In the lab, Li2CO3 (C2/c) shows a highest zone-centre phonon of 1468 cm⁻¹ (powder, ATR infrared spectroscopy). zabuyelite (dilithium carbonate) was studied in GGA-PBEsol (remark: without LO-TO splitting), where its top zone-centre optical mode equals 1475 cm^-1.
Within optB88-vdW, monoclinic Cu2SiS3 [Cc] is found to have a mean atomic volume of 17.9 Å3/atom.
orthorhombic Ti2VMoN2 [Imm2] (uniaxially strained by -3% along [001]) was studied in r²SCAN, where its mean atomic volume equals 11.7 Å3/atom.
cubic MgTiRhTl [F-43m] was studied in LDA, where its electron effective mass equals 1.26 m0.
HgIn4Sb4Se [R3m] (on the lattice of HgIn4As4Se) was studied in r²SCAN, where its avg. NN distance rNN equals 2.627 Å and its average nearest-neighbor distance at the 4-coordinate Sb site equals 2.666 Å.
Within r²SCAN, orthorhombic NbMo [Cmmm] is found to have an a-axis lattice constant of 3.217 Å, a unit cell dimension b of 4.607 Å, a unit-cell parameter c of 4.497 Å, a crystal density of 9.411 g cm⁻³ and an avg. NN distance rNN of 2.765 Å.
tetragonal Mo2Ag2Cu [I4mm] was studied in HSE12s+SOC, where its mean density of states in a window of roughly ±0.2 eV centred on EF equals 0.580 states/eV per atom.
In experiments on unstrained InSb (F-43m), the highest zone-centre phonon is 179.5 cm⁻¹ (300 K, THz-TDS and far-FTIR reflectivity). Within SevenNet-0 (machine-learned potential), orthorhombic InSb (indium monoantimonide) [Cmcm] (+3.6% (010) biaxial strain) (remark: doubtful; without LO-TO splitting) is found to have a top zone-centre optical mode of 129 cm^-1.
rutile-type ruthenia was studied in WC, where its mean density of states in a window of roughly ±0.4 eV centred on EF equals 0.701 states/eV per atom.
tetragonal HgWO4 (mercuric tungstate) [I4_1/a] was studied in HSE, where its calculated E_gap equals 3.51 eV.
Within r2SCAN+D3(BJ)-ATM, tetragonal CuAl3As2Se2 [P-4m2] is found to have a static dielectric constant of 9.5.
rhombohedral ScFeB2O6 [R-3] was studied in GGA-PBEsol (remark: not the ground state), where its electron effective mass equals 2.86 m0.
monoclinic In3Al3P5As [Cm] was studied in HSE, where its crystal density equals 3.882 g cm⁻³, its avg. NN distance rNN equals 2.423 Å, its a-axis lattice constant equals 14.99 Å, its unit cell dimension b equals 4.031 Å, its unit-cell parameter c equals 9.627 Å and its lattice angle β of the conventional cell equals 105.6 degrees.
Within r²SCAN, rhombohedral PdAu2Zn2 [R-3m] (-0.5% (0001) biaxial strain) is found to have an a-axis lattice constant of 4.288 Å, a unit-cell parameter c of 14.51 Å, a crystal density of 13.61 g cm⁻³, an avg. NN distance rNN of 2.617 Å, a minimum first-shell coordination distance d_min of Au of 2.610 Å and a maximum distance from Au to its first-shell neighbors of 3.288 Å.
Within r²SCAN, L21 MnCo2Sb is found to have a mean atomic volume of 13.3 Å3/atom.
trigonal HgAlTeI [P3m1] was studied in GGA-PBEsol (remark: doubtful: it relaxed to a cell whose proportions differ from the given one's by over 8%), where its formation energy equals -0.37 eV atom⁻¹.
rhombohedral Cs2SrSe2O8 [R-3m] was studied in MS1, where its electron effective mass equals 0.54 m0.
monoclinic Cd2Ge2AsP2Sb [C2] was studied in r²SCAN, where its crystal density equals 5.173 g cm⁻³, its avg. NN distance rNN equals 2.463 Å, its a-axis lattice constant equals 12.76 Å, its unit cell dimension b equals 5.897 Å, its unit-cell parameter c equals 6.037 Å and its lattice angle β of the conventional cell equals 117.3 degrees.
tetragonal BeCN2 [I-42d] (at p = 3 GPa) was studied in r2SCAN0, where its calculated direct band gap equals 6.841 eV.
trigonal TaNbSi2C4 [P3m1] (-4.5% (10-10) biaxial strain) was studied in optB88-vdW, where its calculated E_gap equals 0.00 eV.
Within MEAM (force field), 4H-carborundum (uniaxially strained by +1.6% along [11-20]) is found to have a strain energy per atom of 2.958 meV atom⁻¹ and a stress along the uniaxial loading direction (positive for tension) of 5.713 GPa.
tetragonal Cd4SSeTe2 [P-42m] ([001], [100] shear strain component = +2.25%) was studied in GGA-PBEsol, where its calculated E_gap equals 0.40 eV.
Within rigid-ion Morse (force field), ilmenite-type zinc tin trioxide [R-3] (-3% (0001) biaxial strain) is found to have a strain energy per atom of 23.36 meV atom⁻¹ and a half-trace of the in-plane stress tensor (compression negative) of -11.54 GPa.
Within OFR2, Ba2Cd2Au4ZnCu [C222] (remark: doubtful) is found to have a mean density of states in a window of roughly ±0.2 eV centred on EF of 0.377 states/eV per atom.
MgHgTe2 [I-42d] was studied in AM05, where its mean atomic volume equals 34.5 Å3/atom.
rhombohedral ScInSSe [R3m] was studied in SCAN+rVV10, where its electron effective mass equals 0.53 m0.
Within HSE12, tetragonal LaScIr [P4/nmm] is found to have a mean density of states in a window of roughly ±0.2 eV centred on EF of 0.792 states/eV per atom.
fluorite-type cobalt disilicide [Fm-3m] ([110], [001] shear strain component = +6.75%) was studied in LDA (remark: without LO-TO splitting), where its top zone-centre optical mode equals 368 cm^-1.
As measured, KNbO3 (P4mm) has a volume of 12.98 Å³/atom (diffraction). rhombohedral perovskite potassium metaniobate was studied in AM05, where its mean atomic volume equals 12.9 Å3/atom.
Within GGA-PBEsol, cubic MgZrIrIn [F-43m] is found to have a harmonic mean of the directional hole effective masses of 0.560 m0, a G_VRH of 52.52 GPa, a Young's modulus (Voigt–Reuss–Hill average) of 140.2 GPa, a C11 of 168.7 GPa and a C12 of 128.1 GPa.
Within PET-OMat-S (machine-learned potential), rhombohedral ordered Ga0.5Al0.5N [R3m] (+1% (0001) biaxial strain) is found to have a mean atomic volume of 11.4 Å3/atom.
rhombohedral CaNi4S8 [R-3m] was studied in r²SCAN, where its formation energy equals -0.61 eV atom⁻¹.